DFT results

According to TASK, PtTeCl2 (P-1) has an effective mass of electrons of 0.64 m_e.
At the HSE06+D3 level, monoclinic ordered Ta0.5Nb0.5I3Br (C2) shows a mass density of 5.498 g/cm3, an average nearest-neighbor distance of 2.671 Å, a unit cell dimension a of 13.42 Å, a cell parameter along the b axis of 7.522 Å, a cell length c of 9.451 Å and a cell angle beta (conventional cell) of 130.8 degrees.
According to DFT (r2SCAN), orthorhombic ordered SrS0.25Te0.125Se0.625 (Immm) has an E_form of -2.34 eV per atom.
At the hybrid DFT (HSE06) level, C at the N position (site 4 of 6) in monoclinic TiVW4N6 (Pm) (site fraction 1/12) shows a near-Fermi-level density of states (DOS, window half-width ≈ 0.4 eV) of 0.317 states/eV per atom.
At the PET-MAD-S 1.6 (machine-learned potential) level, CaRuCuSi2 (I-4m2) shows a modulus of rigidity (Hill average) of 54.27 GPa, a Hill-averaged Young's modulus of 139.5 GPa, an elastic modulus C11 of 179.0 GPa, an elastic modulus C12 of 63.01 GPa, an elastic modulus C13 of 86.10 GPa and an elastic modulus C33 of 147.3 GPa.
According to HISS+SOC, a (100)-oriented surface of orthorhombic ZrIrSi (Pnma) (6.5 Å thick layer) has a vacuum work function of 4.75 eV.
At the hybrid DFT (HSE06) level, a (10-10)-oriented surface of hexagonal CaBi (P6_3/mmc) (4.2 Å thick layer) (remark: doubtful: it includes the strain energy of another functional's geometry) shows an E_surf of 0.50 J/m^2.
At the DFT (r2SCAN) level, a neutral Pt-on-In antisite in ZrPtIn (F-43m) (24-atom cell) shows a near-Fermi-level density of states (DOS, window half-width ≈ 0.4 eV) of 1.078 states/eV per atom.
According to hybrid DFT (HSE06), a neutral Nb-on-Hf antisite in tetragonal Hf4NbN4 (I4/m) (supercell size: 36 atoms) has a near-Fermi-level density of states (DOS, window half-width ≈ 0.4 eV) of 0.241 states/eV per atom.
At the optPBE-vdW level, a neutral missing O atom (5-fold site) in monoclinic Ba2LuBiO6 (C2/m) (30-atom supercell, elemental reference states) (remark: doubtful: it includes the strain energy of another functional's geometry) shows an E_form of 2.93 eV.
According to DFT (PBEsol), a neutral missing Ti atom (site 1 of 2) in hexagonal Ti6GaSi (P-6m2) (supercell size: 24 atoms) has a near-Fermi-level density of states (DOS, window half-width ≈ 0.4 eV) of 1.086 states/eV per atom.
According to hybrid DFT (HSE06), the (110) surface of Sc4FeGa3 (P4/mmm) (6.8 Å film) (remark: doubtful) has a vacuum work function of 3.95 eV.
At the vdW-DF3-opt1 level, the (11-20) surface of LiNbO3-type MgTiO3 (R3c) (10.1 Å film) shows an ionization potential (IP) of 7.20 eV.
According to rVV10, Ge at the Sn position in trigonal SnB2O3F2 (P31m) (site fraction 1/8) has a ΔE_sub of 0.68 eV.
According to hybrid DFT (HSE06), a (100)-oriented surface of orthorhombic HfIrGe (Pnma) (12.9 Å thick layer) has a computed band gap of 0.00 eV. As measured, bulk HfIrGe (Pnma) has a band gap of 0 eV (a metal, no gap).
At the MS2 level, a nanosheet of monoclinic Nb2Sn3S6Se4 (Cm) (layer count 1) shows an ionization potential (IP) of 5.61 eV.
According to MACE-MPA-0 (machine-learned potential), rhombohedral CuPd4O8 (R3m) has a bulk modulus K of 106 GPa.
At the HSE12s level, a (110)-oriented surface of cubic LiCu2Si (Fm-3m) (8.0 Å thick layer) (remark: doubtful: it includes the strain energy of another functional's geometry) shows an E_surf of 1.10 J/m^2.
According to DFT (r2SCAN), Mn at the vanadium position (site 6 of 6) in trigonal MgV2O4 (P3m1) (site fraction 1/12) has a near-Fermi-level density of states (DOS, window half-width ≈ 0.4 eV) of 0.382 states/eV per atom, an electron spin polarization in an energy window around EF of 99.78 %, a total spin moment ms of the cell of 26 μB and a largest local magnetic moment (spin contribution) of 4.100 μB.
At the DFT (r2SCAN) level, a neutral missing Ru atom (next to 2 Ge, 2 Mo, 4 Ru and 6 Si) in monoclinic Mo2Ru3Si3Ge2 (P2/m) (supercell size: 30 atoms) shows a near-Fermi-level density of states (DOS, window half-width ≈ 0.4 eV) of 0.546 states/eV per atom.
At the DFT (r2SCAN) level, a neutral Zr interstitial in tetragonal Zr4ZnGa (I422) (supercell size: 24 atoms) shows a near-Fermi-level density of states (DOS, window half-width ≈ 0.4 eV) of 0.797 states/eV per atom.
At the hybrid DFT (HSE06) level, a neutral Te-on-Mo antisite (site 2 of 3) in Mo6MnTe6 (C2/m) (26-atom cell) (remark: not the ground state) shows a near-Fermi-level density of states (DOS, window half-width ≈ 0.4 eV) of 0.191 states/eV per atom, an electron spin polarization in an energy window around EF of 12.11 %, a total spin moment ms of the cell of 8.005 μB and a largest local magnetic moment (spin contribution) of 4.582 μB.
At the DFT (r2SCAN) level, a neutral Sn vacancy in Ca3SnF2 (Cmcm) (24-atom cell, from the pure elements) shows an E_form of 3.96 eV.
At the DFT (PBEsol) level, tetragonal FePt2Ga (I4/mmm) shows a bulk modulus K of 218 GPa.